compound & space group & system & functional & remark & result & experimental value \\
\hline
SnGeSi$_{2}$O$_{8}$ & No. 5 & under biaxial strain of -1.2% in the (100) plane & LDA & - & CBM effective mass 0.52 m₀ & - \\
SnO & - & atomically thin sheet & PBE & - & calculated band gap 3.1 eV & - \\
cubic RbCdF$_{3}$ & - & - & vdW-DF & without LO-TO splitting & highest optical phonon frequency at Γ 370 cm⁻¹ & - \\
CrVO$_{4}$ & No. 113 & under biaxial strain of +2.4% in the (100) plane & PET-OMat-S (machine-learned potential) & - & volume 10 Å^3/atom & unstrained CrVO4 (Cmcm): volume = 11.38 Å³/atom (diffraction) \\